Computed values

Crystal & Symmetry & Case & Method & Remark & Result & measured \\
\hline
m-zirconia & - & germanium–vacancy complex (GeZr–VO), in its lowest form at each charge & r2SCAN meta-GGA & not checked against measurements & relaxation volume (charge state -1, electron reservoir at the VBM) 4.9 Å³; V$_{rel}$ (q = -1, E$_F$ = CBM) 4.8 Å³ & - \\
HfO2 & Pca21 & vacancy of O next to a vacancy of O, in its lowest form at each charge & DD-r2SCAN & the pair may not be bound; not checked against measurements & relaxation volume (charge state +4, electron reservoir at the VBM) 0.0 Å³; V$_{rel}$ (q = +4, E$_F$ = CBM) 7.2 Å³; formation energy shift per percent of tensile biaxial (001) strain, q = +4, at E$_F$ = E$_V$ 51 meV/%; ∂E$_{form}$/∂ε for [100] uniaxial loading with free lateral relaxation, tensile strain positive, charge +4, Fermi energy at the VBM 24 meV/% & - \\
the gas-phase dissociative ionization e⁻ + NiF(OH) → NiF + OH⁺ + 2 e⁻ & - & - & ωB97M-V//ωB97X-D3(BJ) & not checked against measurements & thermochemical threshold at 0 K 17.02 eV & - \\
diamond cubic silicon & - & aluminum–iron complex (Al$_{\mathrm{Si}}$–Fe$_{\mathrm{i}}$), in its lowest form at each charge & HSE06 hybrid DFT & - & Fermi level above E$_V$ at which the stable charge state changes between +1 and 0, for a hydrostatic volume change of -1.5% 0.158 eV; Fermi level above E$_V$ at which the stable charge state changes between +1 and 0, for a hydrostatic volume change of +1.5% 0.196 eV; ε(+1/0) − E$_{VBM}$ at -2% (001) biaxial strain, lowest-energy orientation 0.059 eV; ε(+1/0) − E$_{VBM}$ at +2% (001) biaxial strain, lowest-energy orientation 0.046 eV; Fermi level above E$_V$ at which the stable charge state changes between +1 and 0, for the lowest-energy defect orientation at -1% strain under uniaxial stress along [110] 0.104 eV; Fermi level above E$_V$ at which the stable charge state changes between +1 and 0, for the lowest-energy defect orientation at +1% strain under uniaxial stress along [110] 0.149 eV & - \\
triclinic tungsten trioxide & P$\bar{1}$ & - & rev-vdW-DF2 & has imaginary modes & mean atomic volume 13.4 Å³/atom & volume 13.19 Å³/atom (diffraction) \\
anatase TiO$_2$ co-doped with 1 Ba and 2 Ta on Ti sites per 8 formula units & - & lowest arrangement found, stress-free, space group P2, the ideal anatase cell's axes a ≤ b & r2SCAN+rVV10 & this method missed its lab check & soft-mode frequency ω$_s$ in the a direction 113 cm-1; soft-mode frequency ω$_s$ in the b direction 113 cm-1; soft phonon frequency for polarization along c 259 cm-1; soft-mode fraction of the ionic dielectric constant along a 0.14; soft-mode fraction of the ionic dielectric constant along b 0.14; relative contribution of the soft mode to the lattice dielectric constant along c 0.40 & - \\
the gas-phase dissociative electron attachment e⁻ + GeF4(thf) → GeF3(thf) + F⁻ & - & thf: tetrahydrofuran & PBE0-D3(BJ)//ωB97X-D3(BJ) & not checked against measurements & thermochemical threshold at 0 K 1.86 eV & - \\
one additional F atom incorporated in an amorphous Ti$_{37}$Al$_{27}$C$_{36}$ matrix & - & in one cell, at the most stable site, with nearby atoms Al 1.77, Al 1.81, Al 2.56 Å away, without zero-point energy & PBEsol on rescaled r2SCAN geometries & not checked against measurements; a learned potential made the glass & energy change per atom on dissolving from F$_2$ gas into the most stable site -3.92 eV & - \\
an intermediate of the gas-phase reaction Al(CH3CH(CH3)O)(CH3)2 + Si(OH)(OSiH3)3 → Al(CH3)2(OH) + Si(OSiH3)3(OCH(CH3)2) & - & singlet, with both the old and the new bonds; second reactant: a molecular model of a lone silanol; surface modeled: silica & ωB97X-D3(BJ) & - & S$_{rel}$ (298 K, 1 bar, separated reactants as zero) -273.2 J/(mol K); Hirshfeld charge of the first reactant fragment 0.14 e & - \\
amorphous InGaZnO$_4$ quenched at 270 K/ps & - & In atom (bonded to 5 O; 3.79 Å from the defect) at interstitial H (charge -1; as a hydroxyl; nearest metals Ga at 2.5 Å, Zn at 2.6 Å, Ga at 2.6 Å, In at 2.8 Å and Ga at 3.0 Å) & HSE06 on r2SCAN geometries & such values missed their lab check, which had only other elements; a learned potential made the glass; metals trap two of the electrons, and in HSE06 such forms are almost never as stable as charge +1; includes a lasting rearrangement of the glass & ¹¹⁵In quadrupole coupling C_Q (eQV_zz/h) 414 MHz & - \\
H* + TiI$_2$* → HI* + TiI* on Al-terminated Al$_3$Ti(110) & - & - & rev-vdW-DF2 & this method missed its lab check; only an estimate, as no saddle converged & activation energy relative to the separately adsorbed reactants 2.01 eV & - \\
Ru$_2$Si & Pnma & free-standing (001) slab, 0.62 nm thick,, 10 atomic layers, both faces Si-terminated and cut 0.24 Å above the next Ru layer, 300 K, current along [010], by projection on atomic spheres & r2SCAN meta-GGA & - & G$_{layer}$/G$_{total}$ (ballistic, layer 1 from the top, Si) 2.1 %; G$_{layer}$/G$_{total}$ (ballistic, layer 2 from the top, Ru) 19.5 %; G$_{layer}$/G$_{total}$ (ballistic, layer 3 from the top, Ru) 13.6 %; G$_{layer}$/G$_{total}$ (ballistic, layer 4 from the top, Si) 1.0 %; G$_{layer}$/G$_{total}$ (ballistic, layer 5 from the top, Ru) 13.7 % & - \\